Simulation summary

Crystal, Space group, Case, measured, Functional, Remark, Result
NiSeS, Pmn2_1, -, -, r2SCAN, -, enthalpy of formation -0.35 eV per atom
Cs2FeVO5, P21, -, -, r2SCAN, -, mass density 3.99 g/cm3; ΔE vs. competing phases 15 meV/atom; cohesion energy 5.01 eV per atom
kalininite (zinc thiochromite), -, -, -, HSE06, -, HSE06 band gap reduction on ferromagnetic spin alignment 0.71 eV; HSE06 energy gap of the FM spin configuration 1.68 eV
UCoO4, Imma, -, volume 12.23 Å³/atom (diffraction), r2SCAN+U, -, V/N 12.3 Å³/atom
CrF3 (chromic fluoride), Im-3, -, "CrF3 (R-3c): ordered moment 3 μB (for Cr, 4.2 K)", r2SCAN+U, -, largest atomic magnetic moment 2.39 μ_B; μ_0M_s 0.00 T; energy change from FM to the most stable non-FM ordering -17 meV per magnetic atom
RuMg3P2, Pn-3m, -, -, PBE, -, enthalpy of formation -0.26 eV per atom
V2Si3O11, R3m, -, -, r2SCAN+U, -, magnetic moment 0.00 μ_B/atom
colquiriite-type GaSrLiF6, P-31c, -, -, PBE, -, mass density 3.71 g/cm3; ΔE vs. competing phases -28 meV/atom; cohesion energy 4.59 eV per atom
galaxite (manganese(II) aluminate), -, start: HSE06, -, G0W0 from HSE06, -, "QP energy gap Eg from HSE06-based G0W0 6.03 eV; minimum direct quasiparticle gap within a single spin channel (G_0W_0, HSE06 starting point) 6.03 eV; exchange splitting of the conduction band minimum from G0W0 on top of HSE06 0.00 eV; exchange splitting of the valence band maximum from G0W0 on top of HSE06 0.00 eV"
Sn2CsSe5, C2, -, -, r2SCAN+rVV10, -, magnetic moment 0.00 μ_B/atom
RbKTe2, P-62m, -, -, r2SCAN+rVV10, -, magnetic moment 0.00 μ_B/atom
RhNiAs, P4/nmm, -, -, r2SCAN+rVV10, -, magnetic moment 0.00 μ_B/atom
AgTmTe2, Pmc2_1, -, -, HSE06, 4f levels left out, computed minimum direct energy gap 2.21 eV
ZnPt5P, P4/mmm, -, -, r2SCAN, -, compression modulus 234 GPa
GeAsTe, R3m, -, -, r2SCAN+D4, -, mass density 5.88 g/cm3; ΔE vs. competing phases 38 meV/atom; Fermi-level density of states 0.08 per eV per atom
CuSbSeBr2, Pnma, -, -, HSE06+D3, -, computed E_gap 1.26 eV
As4O9F2, I4/m, -, -, r2SCAN+rVV10, -, mass density 3.99 g/cm3; cohesion energy 4.05 eV per atom
Au2MnIn, Fm-3m, -, -, PBE, -, computed E_gap 0.00 eV
La2BaSe4, I-42d, -, -, r2SCAN, -, enthalpy of formation -2.36 eV per atom
VLiCl3, P6_322, -, -, r2SCAN+U+rVV10, -, magnetic moment 0.00 μ_B/atom
CoNiNa2O4, P2/m, -, -, r2SCAN+U, -, Fermi-level spin polarization magnitude 100 %
Cu3ZnO8As, R3m, -, -, r2SCAN, -, enthalpy of formation -0.82 eV per atom
BaO (baria), R3m, -, -, r2SCAN, -, V/N 20.6 Å³/atom
Bi2CdRa2, Ibam, -, -, r2SCAN+rVV10, -, mass density 7.77 g/cm3; ΔE vs. competing phases -36 meV/atom; cohesion energy 2.81 eV per atom
EuSbO4, P21/c, -, -, r2SCAN, the magnetic order is undecided, largest atomic magnetic moment 5.93 μ_B; μ_0M_s 0.91 T; energy change from FM to the most stable non-FM ordering 1 meV per magnetic atom
vacancy-ordered double perovskite cesium chlorostannate, Fm-3m, -, volume 30.77 Å³/atom (diffraction), HSEsol, -, V/N 31.2 Å³/atom
CsGaSn2S6, P1, -, -, r2SCAN+rVV10, -, O2 mass uptake (step 1) 3.4 %
RhTe6Br3, R-3c, -, -, r2SCAN+D4, -, reaction energy for loss of bromine as a solid 0.67 eV per Br atom; weight loss as bromine in the first decomposition step 21.6 %
TlRb3F6, P2_1/c, -, -, HSE06, -, computed minimum direct energy gap 5.91 eV
MoFe2Li2O5, P2_1, -, -, r2SCAN+U, -, V/N 9.8 Å³/atom
LaNi2P2, I4/mmm, -, volume 15.47 Å³/atom (diffraction), PBE, -, V/N 15.6 Å³/atom
CrAsO4 (chromic arsenate), I4_1md, start: HSE06, -, DFT (HSE06), -, energy gap Eg of the HSE06 starting point for one-shot GW 2.10 eV